Within DSH, Cs<sub>2</sub>Sb<sub>2</sub>SeTe<sub>3</sub> (space group #1) is found to have a theoretical E<sub>gap</sub> of 2.27 eV.

Within optB88-vdW, tantalum monoarsenide (TaAs) (space group #109) is found to have a theoretical E<sub>gap</sub> of 0.00 eV.

Within HSE06, LaMg<sub>2</sub>Ca (space group #71) is found to have a theoretical E<sub>gap</sub> of 0.00 eV.

Within HSEsol, Cu3In (space group I4/mmm) is found to have a theoretical E<sub>gap</sub> of 0.00 eV.

Within optB88-vdW, In<sub>2</sub>Bi<sub>3</sub>AgAu<sub>2</sub> (space group #21) is found to have a theoretical E<sub>gap</sub> of 0.00 eV.

layered hexagonal MoMgN<sub>2</sub> (+4.5% (10-10) biaxial strain, out-of-plane dimension fixed) was studied in HSE06, where its theoretical E<sub>gap</sub> equals 1.16 eV.

Within GW (G0W0 from PBEsol), CuK<sub>4</sub>CsO<sub>2</sub>S (space group #123) is found to have a theoretical E<sub>gap</sub> of 2.53 eV.

AlRhW (space group #151) was studied in WC, where its theoretical E<sub>gap</sub> equals 0.00 eV.

ZrIn<sub>2</sub>ZnN<sub>4</sub> (space group #82) was studied in evGW@r2SCAN, where its theoretical E<sub>gap</sub> equals 2.57 eV.

Within HSE06, HgTa<sub>5</sub> (space group #123) (using the Zr<sub>5</sub>Hg cell parameters) is found to have a theoretical E<sub>gap</sub> of 0.00 eV.

Within mBJ, Pt<sub>3</sub>Ti<sub>2</sub>ZrSi<sub>3</sub> (space group #156) (-2% (0001) biaxial strain) is found to have a theoretical E<sub>gap</sub> of 1.10 eV.

Zn<sub>5</sub>CdS<sub>4</sub>Te<sub>2</sub> (space group #156) was studied in HSE06, where its theoretical E<sub>gap</sub> equals 1.11 eV.

When unstrained BaSi2 (Pnma) is measured, the band gap is 1.3 eV. orthorhombic barium silicide (-1.6% (010) biaxial strain) was studied in r2SCAN, where its theoretical E<sub>gap</sub> equals 0.98 eV.

SnGeS4 (space group I-4) (+4.5% biaxial strain in the (100) plane) was studied in PBEsol, where its theoretical E<sub>gap</sub> equals 1.90 eV.

Within DSH+SOC, TlRbCs<sub>2</sub>Cl<sub>4</sub> (space group #139) is found to have a theoretical E<sub>gap</sub> of 6.06 eV.

Within HSE06, Rh<sub>2</sub>Ir<sub>2</sub>YCa (space group #44) is found to have a theoretical E<sub>gap</sub> of 0.00 eV.

Within evGW0@r2SCAN, VZnO<sub>3</sub> (space group #63) is found to have a theoretical E<sub>gap</sub> of 3.23 eV.

Mg<sub>4</sub>Si<sub>3</sub>GeN<sub>8</sub> (space group #1) was studied in PBE0, where its theoretical E<sub>gap</sub> equals 5.89 eV.

TaZrHf<sub>2</sub>N<sub>4</sub> (space group #156) was studied in HSE06, where its theoretical E<sub>gap</sub> equals 0.00 eV.

Within HSE06, cubic manganese hexafluorozirconate (-0.5% (001) biaxial strain) is found to have a theoretical E<sub>gap</sub> of 5.63 eV.

Pb<sub>4</sub>SnSi<sub>3</sub> (space group #38) was studied in HSE06, where its theoretical E<sub>gap</sub> equals 0.00 eV.

When AlGa2N3 (alloy, P63mc) is measured, the band gap is 4.09 eV (film, photoluminescence peak). AlGa<sub>2</sub>N<sub>3</sub> (space group #44) (-1% (001) biaxial strain) was studied in PBEsol, where its theoretical E<sub>gap</sub> equals 2.47 eV.

AgSnGaF6 (space group P3) (-1.5% biaxial strain in the (0001) plane) was studied in RS-DDH, where its theoretical E<sub>gap</sub> equals 6.31 eV.

Within HSE06, Ca2ReNi2 (space group C2/m) (on the lattice of Ca2MnNi2) is found to have a theoretical E<sub>gap</sub> of 0.00 eV.

CsRbS (space group #216) was studied in DD-RSH-CAM, where its theoretical E<sub>gap</sub> equals 4.08 eV.

In the lab, MgSiP2 (I-42d) shows a band gap of 2.2 eV. Within LDA, magnesium silicon diphosphide (MgSiP<sub>2</sub>) (space group #8) is found to have a theoretical E<sub>gap</sub> of 0.16 eV.

Within ωB97X, Au<sub>4</sub>H<sub>4</sub>SeS<sub>3</sub> (space group #8) (-0.8% (100) biaxial strain) is found to have a theoretical E<sub>gap</sub> of 6.46 eV.

La2GeMoO8 (space group I-4) was studied in r2SCAN+SOC, where its theoretical E<sub>gap</sub> equals 2.85 eV.

In<sub>4</sub>PN<sub>3</sub> (space group #8) was studied in PBEsol+D3(BJ), where its theoretical E<sub>gap</sub> equals 0.00 eV.

Within HSE06, GaIn<sub>4</sub>PAs<sub>4</sub> (space group #160) is found to have a theoretical E<sub>gap</sub> of 0.52 eV.

Nb<sub>2</sub>ZrCN<sub>2</sub> (space group #107) was studied in PBEsol, where its theoretical E<sub>gap</sub> equals 0.00 eV.

Zn<sub>2</sub>Pb<sub>4</sub>SeTe<sub>5</sub> (space group #156) was studied in r2SCAN (remark: doubtful: this method may have relaxed the cell to another structure than the given one), where its theoretical E<sub>gap</sub> equals 0.44 eV.